Simulation summary

| Crystal | Symmetry | Functional | Result | measured |
|---|---|---|---|---|
| LiMnAs | P4/nmm, #129 | r2SCAN+rVV10 | largest principal effective mass of holes 3.01 mₑ; energy separation to the next band at the valence band maximum 0.00 eV; minimum energy separation to the next conduction band for states near the CBM 0.00 eV; smallest energy separation to the next band among states near the valence band maximum 0.00 eV | - |
| ditantalum pentoxide (Ta2O5) | C2/m, #12 | DFT (r2SCAN) | ρ 7.59 g/cm3; E_hull (compound itself excluded from the hull) 14 meV atom⁻¹; cohesion energy 7.38 eV/atom | Ta2O5 (phase not stated): density = 8.2 g/cm³ (given as specific gravity); Ta2O5 (rhombic): cohesive energy = 7.1745 eV per atom (0 K) |
| Pt4Be3 | P4/mmm, #123 | DFT (PBEsol) | line resistivity at 8 nm linewidth and 300 K (square cross-section) 13.2 μΩ-cm | - |
| Zn3PF3 | I4mm | r2SCAN+rVV10 | formation energy -1.7 eV/atom | - |
| RbAgO2 | Cmcm | r2SCAN+rVV10 | magnetization M 0.0 Bohr magnetons per atom | - |
| Na2Pt2B | Pbam, #55 | DFT (r2SCAN) | volume 16 Å³ per atom | - |
| ScZr3Fe8 | R3m | DFT (r2SCAN) | maximum on-site magnetic moment 2.52 μB; magnetisation μ_0M 0.92 T; abs(P(E_F)) 1 %; FM stabilisation energy against the most favourable competing order 88 meV per magnetic atom | - |
| ZrSnO4 | Pnc2 | DFT (r2SCAN) | magnetization M 0.0 Bohr magnetons per atom | - |
| Cs2AgPdCl5 | P4/mmm, #123 | hybrid DFT (HSE06) | theoretical lowest direct bandgap 2.73 eV; ρ 3.86 g/cm3; E_hull (compound itself excluded from the hull) 9 meV atom⁻¹ | - |
| Sc2ON | R-3m, #166 | PBEsol with the coupling to phonons | γ 3.37 mJ/(mol K²) | - |
| PaRe2 | I41/amd, #141 | PBEsol, fully quasi-harmonic | full-QHA α_V/3 at 300 K (PBEsol) 4.7 ppm/K | - |
| DyYO2Te | P21/c | DFT (r2SCAN) | ρ 7.07 g/cm3; E_hull (compound itself excluded from the hull) 9 meV atom⁻¹ | - |
| lithium calcium orthosilicate (Li2CaSiO4) | Pmc21, #26 | DFT (r2SCAN) | magnetization M 0.0 Bohr magnetons per atom | - |
| lead hafnium oxide (PbHfO3) | R3c, #161 | hybrid DFT (HSE06) | formation energy -2.6 eV/atom | - |
| Li3Ge4Cl11 | C2, #5 | r2SCAN+D4 | ρ 2.60 g/cm3; E_hull (compound itself excluded from the hull) 55 meV atom⁻¹ | - |
| dipotassium hexachlorotungstate (K2WCl6) | I4/mmm, #139 | r2SCAN+rVV10 | magnetization M 0.0 Bohr magnetons per atom | - |
| Si2CN2H2 | Cmc21 | r2SCAN+D4 | ρ 2.57 g/cm3; E_hull (compound itself excluded from the hull) 43 meV atom⁻¹ | - |
| potassium aluminium tetrafluoride (KAlF4) | P21/c, #14 | DFT (r2SCAN) | volume 13 Å³ per atom | KAlF4 (P4/mbm): volume = 13.05 Å³/atom (diffraction) |
| Pd2InSb | P-6m2 | phonons alone in PBEsol, at 300 K | electron MFP at 300 K 7.7 nm | - |
| LiMgCd2 | Fm-3m, #225 | DFT (r2SCAN) | magnetization M 0.0 Bohr magnetons per atom | - |
| H-lanthanum orthoborate | - | hybrid DFT (HSE06) | theoretical electronic band gap 6.3 eV | - |
| WNSCl | C2, #5 | r2SCAN+rVV10 | formation energy -0.4 eV/atom | - |
| V3AuN | Pm-3m, #221 | DFT (PBEsol) | ρ 10.02 g/cm3; DOS at the Fermi level 1.12 per eV per atom | - |
| NaMgCoH6 | F-43m, #216 | r2SCAN, of the electrons alone, at long wavelengths | n 2.009; Δn 0.000 | - |